With r²SCAN, we obtain for Na2CdS2 (Ibam) a density of 3.12 g/cc, an energy relative to competing phases of 43 meV atom⁻¹ and a crystal binding energy relative to isolated atoms of 2.90 eV/atom.
With r²SCAN+U+rVV10, we obtain for KMnF4 (P-1) a magnetic moment of 0.0 Bohr magnetons per atom.
Calculations on In$_{3}$GaP$_{4}$ (I$\bar{4}$2m) with DD-r²SCANH with spin-orbit coupling yield an energy by which the lowest direct gap exceeds the band gap with the DD-r2SCANH functional of 0.00 eV.
Calculations on Li$_{5}$Te$_{2}$Br (R3m) with HSEsol yield an average volume per atom of 23 A^3/atom.
With r²SCAN, we obtain for SrBe2F6 (P2) an average volume per atom of 13 A^3/atom.
Calculations on SrAuSi (P$\bar{6}$m2) with GGA-PBE yield a density of 6.95 g/cc, an energy relative to competing phases of -78 meV atom⁻¹, a crystal binding energy relative to isolated atoms of 3.72 eV/atom and a density of states at the Fermi energy of 0.55 per eV per atom.
Calculations on BaNiO2 (Cmcm) with HSE yield a calculated direct band gap of 2.61 eV.
Calculations on Tl$_{2}$SrTe$_{2}$ (R$\bar{3}$m) with r²SCAN+rVV10 yield an average volume per atom of 36 A^3/atom.
With r²SCAN+rVV10, we obtain for BaNiC2 (P-6m2) a density of 3.62 g/cc, a crystal binding energy relative to isolated atoms of 5.61 eV/atom and a density of states at the Fermi energy of 0.064 per eV per atom.
With HSE, we obtain for CaB2O4 (P21/c) an average volume per atom of 9 A^3/atom. Experiment gives CaB2O4 (Pccn) a volume of 10.35 Å³/atom (diffraction).
With r²SCAN, we obtain for TiFe2P (Fm-3m) a maximum on-site magnetic moment of 1.18 μ_B, a magnetic polarization J of 0.00 T, a spin polarization ratio at the Fermi energy (absolute value) of 0.0 % and a ferromagnetic stabilization energy relative to the lowest competing magnetic order of -55 meV per magnetic atom.
Calculations on Ba13Ni2In4 (Immm) with r²SCAN yield a ΔH$_{f}$ of -0.2 eV/atom.